Calculated properties

Formula; Symmetry; Case; Theory; Calculated minimum direct energy gap [eV]; measured
monoclinic Br4CdCl2IrRb; C2; under biaxial strain of +3.6% in the (100) plane, other dimensions fixed; TASK; 2.579; -
orthorhombic BaS3; Aea2; uniaxially strained by -2.4% along [010]; DD-PBE0+SOC; 2.663; BaS3 (P-421m): optical gap 2.6 eV (give or take 0.1, at room temperature, from a Tauc plot of transmittance, on a polycrystalline film)